We ran DFT-r2SCAN on ZrTiSi2 in Pmn21 (+2% biaxial strain in the (010) plane, other dimensions held) and found that its average DOS within approximately ±0.2 eV of the Fermi level is 0.286 states/eV per atom. When B3AlP4 in Cm, No. 8 is calculated with DFT-PBEsol, the volume is 13.6 Å³/atom. We ran PET-MAD-S 1.6 (machine-learned potential) on LiTaO3 in P2_1/c, No. 14 (remark: without LO-TO splitting) and found that its top zone-centre optical mode is 901 cm-1. When BiTaS2Se2 in Cm, No. 8 (+3% uniaxial deformation along [010], cell otherwise fixed) is calculated with PBE+D3(BJ), the nearest-neighbor distance averaged over all atoms is 2.549 Å, the minimum distance from S to its nearest neighbors is 2.310 Å and the longest S bond length in the first coordination shell is 2.811 Å. We ran PET-OMat-S (machine-learned potential) on Ni3Ag2Cu in P3m1, No. 156 and found that its C44 is 36.73 GPa, its Poisson's ratio from the Hill-averaged bulk and shear moduli is 0.351, its longitudinal acoustic velocity (polycrystalline average) is 4.606 km s⁻¹, its polycrystalline shear wave velocity is 2.205 km s⁻¹ and its ΘD (elastic) is 311.1 K. When HfZr2N3 in P-6m2, No. 187 is calculated with PET-OMAD-S (machine-learned potential), the formation energy per atom is -1.93 eV per atom. When In2AsP in P-4m2, No. 115 is calculated with PET-OMAD-S (machine-learned potential), the softest optical mode frequency at q = 0 (negative if unstable) is 58.38 cm-1. When Cs4SnPI3 in P-6m2, No. 187 (uniaxially strained by +1.5% along [0001]) is calculated with PBE+D3, the volume is 59.5 Å³/atom. When K2CuF4 in P2_1/c, No. 14 is calculated with DFT-PBE, the maximum local spin moment is 0.680 μB. When TaVN2 in P-6, No. 174 is calculated with WC (remark: doubtful), the average DOS within approximately ±0.4 eV of the Fermi level is 0.237 states/eV per atom. We ran DFT-HSE06 on cubic NaNbO3 and found that its theoretical energy gap is 2.88 eV. When it is measured, the optical gap is 3.29 eV (cubic, powder, polymerised gel synthesis, UV-visible absorption). We ran CHGNet 0.3.0 (machine-learned potential) on Hf2SeSF4 in P4/mmm, No. 123 (sheared by +5.4% between the [001] and [110] axes) and found that its strain energy Es is 3.817 meV/atom and its stress in shear is 0.979 GPa. When AgZnGaAs2 in P2/m is calculated with DFT-PBE, the length of lattice vector a is 4.217 Å, the lattice constant b is 3.902 Å, the cell parameter along the c axis is 6.326 Å, the density ρ is 6.424 g/cm3, the nearest-neighbor distance averaged over all atoms is 2.688 Å and the ∠(a, c) of the conventional cell is 102.7 °. We ran GFN1-xTB (tight binding) on h-BN in P6_3/mmc, No. 194 (uniaxially strained by -3% along [11-20]) (remark: doubtful) and found that its harmonic average of the effective mass of holes over crystal directions is 1.230 m0. When rock salt KF is calculated with GW (G0W0@PBE), the theoretical energy gap is 9.89 eV. In experiments on KF (Fm-3m), the optical gap is 9.8 eV (lowest absorption peak). When TiRuO3 in R3c, No. 161 is calculated with DFT-PBE (remark: doubtful: it includes the strain energy of another functional's geometry), the formation energy per atom is -1.95 eV per atom. When La2YLuO6 in Pm, No. 6 (under biaxial strain of -1.6% in the (100) plane) is calculated with PET-OMat-S (machine-learned potential), the strain energy Es is 5.466 meV/atom and the average in-plane normal stress (+ tensile, − compressive) is -3.742 GPa. When GaAlN2O8 in C2, No. 5 is calculated with DFT-PBE, the volume is 11.1 Å³/atom. When a two-dimensional (2D) nanosheet of CrPCl (+2% in-plane uniaxial strain perpendicular to the shortest lattice vector) is calculated with DFT-PBEsol (remark: doubtful), the valence band maximum below the vacuum level is 6.09 eV. We ran DFT-PBE on ZrSi5N8 in I-4, No. 82 (uniaxially strained by -0.8% along [100]) and found that its volume is 10.7 Å³/atom. When CsCuCl3 in P63/mmc is calculated with DFT-PBEsol, the volume is 25.5 Å³/atom. When CsCuCl3 (P6122) is measured, the volume is 26.94 Å³/atom (diffraction). When SmYFe6 in R3m, No. 160 is calculated with DFT-PBE, the length of lattice vector a is 5.127 Å and the cell parameter along the c axis is 49.10 Å. We ran DFT-PBEsol on Hf3GeO8 in P-4m2 (on the lattice of Hf3ZrO8) and found that its nearest-neighbor distance averaged over all atoms is 2.020 Å and its average nearest-neighbor distance at the 4-coordinate Ge site is 1.991 Å. We ran DFT (LDA) on PaCl4 in I4_1/amd, No. 141 (using the PaBr4 cell parameters) and found that its theoretical energy gap is 0.00 eV.